{"formula": "Al₂CoMn", "sg": "#225", "case": "non-spin-polarized", "xc": "DFT (r2SCAN)", "V/N [Å3/atom]": 11.7}
{"formula": "HfAg₂TeO₆", "sg": "#146", "xc": "DFT (r2SCAN)", "V/N [Å3/atom]": 13.9}
{"formula": "Dy₃NaS₄", "sg": "#221", "xc": "DFT (r2SCAN)", "V/N [Å3/atom]": 21.0}
{"formula": "CuZr₃O", "sg": "#63", "xc": "DFT (r2SCAN)", "V/N [Å3/atom]": 16.4}
{"formula": "CdCu₂SiSe₄", "sg": "#31", "xc": "DFT (r2SCAN)", "V/N [Å3/atom]": 22.4}
{"formula": "BaCa2Si3O9", "sg": "P-1", "xc": "r2SCAN+rVV10", "V/N [Å3/atom]": 13.1, "observed": "volume 13.27 Å³/atom (diffraction)"}
{"formula": "Sn₂BaBr₆", "sg": "#162", "xc": "DFT (r2SCAN)", "V/N [Å3/atom]": 38.9}
{"formula": "RuP₃", "sg": "#2", "xc": "DFT (r2SCAN)", "V/N [Å3/atom]": 15.3}
{"formula": "zircon-type holmium chromate(V)", "xc": "r2SCAN+U", "V/N [Å3/atom]": 12.9, "observed": "volume 13.21 Å³/atom (diffraction)"}
{"formula": "antipovite (Cu₅O₁₀P₂)", "xc": "DFT (r2SCAN)", "V/N [Å3/atom]": 11.1, "observed": "volume 11.35 Å³/atom (diffraction)"}
{"formula": "Pd₂Mn", "sg": "#62", "xc": "DFT (r2SCAN)", "V/N [Å3/atom]": 14.8}
{"formula": "TlCsSe₂", "sg": "#15", "xc": "DFT (r2SCAN)", "V/N [Å3/atom]": 39.5}
{"formula": "HgK₂GeTe₄", "sg": "#121", "xc": "r2SCAN+rVV10", "V/N [Å3/atom]": 32.7}
{"formula": "AlNi₅Fe₂", "sg": "#123", "xc": "DFT (r2SCAN)", "V/N [Å3/atom]": 11.1}
{"formula": "BiHf", "sg": "#63", "xc": "r2SCAN+rVV10", "V/N [Å3/atom]": 24.3}
{"formula": "Pt₂SrO₆", "sg": "#162", "xc": "DFT (r2SCAN)", "V/N [Å3/atom]": 14.1}
{"formula": "Cu₄TlS₃", "sg": "#123", "xc": "DFT (r2SCAN)", "V/N [Å3/atom]": 17.5}
{"formula": "Tl₄SeI₂", "sg": "#64", "xc": "r2SCAN+rVV10", "V/N [Å3/atom]": 38.2}
{"formula": "Sn₄Cu₃CaO₁₂", "sg": "#204", "xc": "r2SCAN+U+rVV10", "V/N [Å3/atom]": 11.2}
{"formula": "V₃C", "sg": "#182", "xc": "DFT (r2SCAN)", "V/N [Å3/atom]": 11.7}
{"formula": "Zn(OH)₂ (zinc dihydroxide)", "sg": "#19", "xc": "r2SCAN+rVV10", "V/N [Å3/atom]": 10.3, "observed": "volume 10.69 Å³/atom (diffraction)"}
{"formula": "CrGe (chromium monogermanide)", "sg": "#198", "xc": "DFT (r2SCAN)", "V/N [Å3/atom]": 14.7}
{"formula": "Ge₃TeSe₂", "sg": "#164", "xc": "r2SCAN+rVV10", "V/N [Å3/atom]": 25.2}
{"formula": "Nb₄CrS₈", "sg": "#194", "xc": "r2SCAN+rVV10", "V/N [Å3/atom]": 17.7}
{"formula": "MgScAlO4", "sg": "R3m", "xc": "DFT (r2SCAN)", "V/N [Å3/atom]": 10.8}
{"formula": "SnTaTi₂", "sg": "#63", "xc": "DFT (r2SCAN)", "V/N [Å3/atom]": 17.9}
{"formula": "Ti6GeN", "sg": "R-3m", "xc": "DFT (r2SCAN)", "V/N [Å3/atom]": 15.2}
{"formula": "HfMn2", "sg": "P63/mmc", "xc": "DFT (r2SCAN)", "V/N [Å3/atom]": 15.8, "observed": "volume 14.79 Å³/atom (diffraction)"}
{"formula": "delafossite CuGaO2", "sg": "R-3m", "xc": "r2SCAN+U+rVV10", "V/N [Å3/atom]": 10.8, "observed": "volume 11.32 Å³/atom (diffraction)"}
{"formula": "In₂Ti₄C", "sg": "#58", "xc": "DFT (r2SCAN)", "V/N [Å3/atom]": 17.0}
{"formula": "La₃SbTe₂", "sg": "#71", "xc": "DFT (r2SCAN)", "V/N [Å3/atom]": 34.6}
{"formula": "SrNaP", "sg": "#216", "xc": "DFT (r2SCAN)", "V/N [Å3/atom]": 29.1}